- Pt₃Co₂Ni (No. 65): DFT-PBEsol density 16.34 g/cc, average nearest-neighbor distance 2.596 angstrom, a 3.765 angstrom, lattice constant b 11.33 angstrom, unit cell dimension c 3.627 angstrom, ⟨dNN⟩ (Pt site, 14-fold coordination) 2.775 angstrom
- TaMnRuAl (No. 216): DFT (LDA) density 11.26 g/cc, average nearest-neighbor distance 2.593 angstrom, a 5.989 angstrom, ⟨dNN⟩ (Ru site, 8-fold coordination) 2.593 angstrom
- Hf₂WRuN₄ (No. 47): DFT-PBE density 13.26 g/cc, average nearest-neighbor distance 2.212 angstrom, a 3.191 angstrom, lattice constant b 4.429 angstrom, unit cell dimension c 6.186 angstrom, ⟨dNN⟩ (W site, 6-fold coordination) 2.217 angstrom
- VZrCN (No. 156): DFT-PBEsol density 6.587 g/cc, average nearest-neighbor distance 2.155 angstrom, a 2.969 angstrom, unit cell dimension c 5.553 angstrom, ⟨dNN⟩ (Zr site, 6-fold coordination) 2.301 angstrom
- ferroelectric orthorhombic ZrO₂: DFT-PBEsol density 6.070 g/cc, average nearest-neighbor distance 2.068 angstrom, a 5.258 angstrom, lattice constant b 5.054 angstrom, unit cell dimension c 5.074 angstrom, shortest Zr–X distance (X any atom) 2.037 angstrom; vs experiment: a = 5.26, b = 5.068, c = 5.077 Å (diffraction, on the paper's own axes); ZrO2 (phase not stated): density = 5.827 g/cm³
- InAlPSb (P3m1): DFT-PBE density 4.375 g/cc, average nearest-neighbor distance 2.584 angstrom, a 4.254 angstrom, unit cell dimension c 7.134 angstrom, ⟨dNN⟩ (In site, 4-fold coordination) 2.709 angstrom
- Ga2B2N3P (Pmm2): PBE+D3(BJ) density 4.399 g/cc, average nearest-neighbor distance 1.747 angstrom, a 2.658 angstrom, lattice constant b 2.881 angstrom, unit cell dimension c 11.54 angstrom, ⟨dNN⟩ (P site, 2-fold coordination) 2.057 angstrom
- KLaTi2O6 (Amm2): DFT-PBEsol density 5.197 g/cc, average nearest-neighbor distance 2.085 angstrom, a 7.813 angstrom, lattice constant b 5.499 angstrom, unit cell dimension c 5.498 angstrom, ⟨dNN⟩ (Ti site, 6-fold coordination) 1.955 angstrom
- B3 AlP, uniaxial strain ∥ [110]: +1.2%: DFT-PBE density 2.292 g/cc, average nearest-neighbor distance 2.385 angstrom, minimum first-shell coordination distance d_min of Al 2.385 angstrom, longest Al–neighbour distance in the first coordination sphere 2.393 angstrom, average strain perpendicular to the loading direction -0.300 %; vs experiment: unstrained AlP (zincblende, F-43m): density = 2.38 g/cm³
- SiZrCN (No. 123): DFT-PBEsol density 5.482 g/cc, average nearest-neighbor distance 2.161 angstrom, a 3.055 angstrom, unit cell dimension c 4.715 angstrom, ⟨dNN⟩ (Si site, 6-fold coordination) 2.226 angstrom
- rock-salt ScSb (Fm-3m): DFT-PBE density 5.417 g/cc, average nearest-neighbor distance 2.945 angstrom, a 5.891 angstrom, ⟨dNN⟩ (Sb site, 6-fold coordination) 2.945 angstrom; vs experiment: a = 5.85 Å (rock salt)
- Fe (No. 225): DFT-PBEsol density 9.220 g/cc, average nearest-neighbor distance 2.423 angstrom, a 3.427 angstrom, ⟨dNN⟩ (Fe site, 12-fold coordination) 2.423 angstrom; vs experiment: a = 3.59 Å (γ, fcc); Fe (bcc, Im-3m): density = 7.9 g/cm³ (298 K)
- YAgOSe (R3m): DFT-PBEsol density 6.687 g/cc, average nearest-neighbor distance 2.440 angstrom, a 3.802 angstrom, unit cell dimension c 17.36 angstrom, ⟨dNN⟩ (Se site, 3-fold coordination) 2.607 angstrom
- PdZr₃Ni₂Si₃ (No. 156): DFT-PBE density 6.079 g/cc, average nearest-neighbor distance 2.495 angstrom, a 3.919 angstrom, unit cell dimension c 11.95 angstrom, ⟨dNN⟩ (Pd site, 8-fold coordination) 2.882 angstrom
- In₃O₄ (No. 227): DFT-PBE density 6.561 g/cc, average nearest-neighbor distance 2.228 angstrom, a 9.386 angstrom, mean distance between the In site and its first-shell neighbors 2.237 angstrom
- Ga₃YN₄ (No. 156): DFT-PBEsol density 5.717 g/cc, average nearest-neighbor distance 1.978 angstrom, a 3.308 angstrom, unit cell dimension c 10.86 angstrom, ⟨dNN⟩ (Y site, 4-fold coordination) 2.172 angstrom
- ilmenite NaNbO₃: DFT-PBEsol density 4.253 g/cc, average nearest-neighbor distance 1.986 angstrom, a 5.330 angstrom, unit cell dimension c 15.61 angstrom, ⟨dNN⟩ (Na site, 6-fold coordination) 2.408 angstrom; vs experiment: a = 5.343, c = 15.649 Å (time-of-flight powder neutron diffraction); NaNbO3 (orthorhombic, Pbcm): density = 4.55 g/cm³
- HfTa₂CN₂ (No. 164): DFT-PBEsol density 14.68 g/cc, average nearest-neighbor distance 2.206 angstrom, a 3.145 angstrom, unit cell dimension c 7.664 angstrom, ⟨dNN⟩ (Ta site, 6-fold coordination) 2.218 angstrom
- Ru₂PbSi (No. 4): DFT-PBEsol density 11.39 g/cc, average nearest-neighbor distance 2.463 angstrom, a 4.877 angstrom, lattice constant b 5.065 angstrom, unit cell dimension c 5.175 angstrom, angle β between the conventional lattice vectors a and c 94.07 °
- HfZrO₄ (No. 12): DFT-PBE density 6.391 g/cc, average nearest-neighbor distance 2.076 angstrom, a 11.43 angstrom, lattice constant b 4.025 angstrom, unit cell dimension c 8.051 angstrom, angle β between the conventional lattice vectors a and c 110.6 °
- SrCuPt (Imma): DFT-PBEsol density 10.30 g/cc, average nearest-neighbor distance 2.820 angstrom, a 5.266 angstrom, lattice constant b 5.605 angstrom, unit cell dimension c 7.564 angstrom, ⟨dNN⟩ (Cu site, 6-fold coordination) 2.675 angstrom
- HgTiCO (No. 156): DFT-PBEsol density 7.737 g/cc, average nearest-neighbor distance 1.939 angstrom, a 3.412 angstrom, unit cell dimension c 5.886 angstrom, ⟨dNN⟩ (Ti site, 4-fold coordination) 1.986 angstrom
- TiO2 (C2/c): DFT-PBE density 1.786 g/cc, average nearest-neighbor distance 1.820 angstrom, a 10.29 angstrom, lattice constant b 5.944 angstrom, unit cell dimension c 10.29 angstrom, angle β between the conventional lattice vectors a and c 109.5 °; vs experiment: TiO2 (rutile, P42/mnm): density = 4.2 g/cm³ (293 K)
- SnSi₂Ge₃ (No. 8), Cm-type order, 50% pairs of dissimilar atoms: DFT-PBEsol density 4.615 g/cc, average nearest-neighbor distance 2.436 angstrom, a 21.04 angstrom, lattice constant b 4.049 angstrom, unit cell dimension c 7.032 angstrom, angle β between the conventional lattice vectors a and c 109.3 °
- ZrSnS₃Se (No. 156): PBE+D3(BJ) density 4.645 g/cc, average nearest-neighbor distance 2.596 angstrom, a 3.689 angstrom, unit cell dimension c 11.68 angstrom, ⟨dNN⟩ (Sn site, 6-fold coordination) 2.639 angstrom
- Li₂Pd₃SN₈ (No. 166): DFT-PBE density 5.214 g/cc, average nearest-neighbor distance 1.896 angstrom, a 6.100 angstrom, unit cell dimension c 14.15 angstrom, mean distance between the N site and its first-shell neighbors 1.917 angstrom
- α-ZrNBr: PBE+D3(BJ) density 4.793 g/cc, average nearest-neighbor distance 2.345 angstrom, a 3.603 angstrom, lattice constant b 4.108 angstrom, unit cell dimension c 8.667 angstrom, ⟨dNN⟩ (Br site, 2-fold coordination) 2.757 angstrom; vs experiment: a = 4.116, b = 3.581, c = 8.701 Å (on the paper's own axes)
- marcasite-type FeP2 (Pnnm): DFT-PBEsol density 5.253 g/cc, average nearest-neighbor distance 2.221 angstrom, a 4.936 angstrom, lattice constant b 5.600 angstrom, unit cell dimension c 2.694 angstrom, ⟨dNN⟩ (P site, 3-fold coordination) 2.233 angstrom; vs experiment: density = 5.107 g/cm³ (loellingite, 298 K), a = 4.99 Å (oP6, on the paper's own axes)
- CuCoOSe (No. 160): DFT-PBE density 6.202 g/cc, average nearest-neighbor distance 2.013 angstrom, a 3.259 angstrom, unit cell dimension c 18.99 angstrom
- GaAlO₃ (No. 160): DFT-r2SCAN density 4.438 g/cc, average nearest-neighbor distance 1.821 angstrom, a 5.237 angstrom, unit cell dimension c 6.839 angstrom, ⟨dNN⟩ (Ga site, 3-fold coordination) 1.872 angstrom
- InSb₃Te₆ (No. 160): PBE+D3(BJ) density 6.656 g/cc, average nearest-neighbor distance 3.010 angstrom, a 4.274 angstrom, unit cell dimension c 58.92 angstrom, ⟨dNN⟩ (In site, 6-fold coordination) 3.012 angstrom
- Sr₂HgH₆ (No. 139): DFT-r2SCAN density 5.402 g/cc, average nearest-neighbor distance 2.164 angstrom, a 4.216 angstrom, unit cell dimension c 13.21 angstrom, ⟨dNN⟩ (Sr site, 4-fold coordination) 2.474 angstrom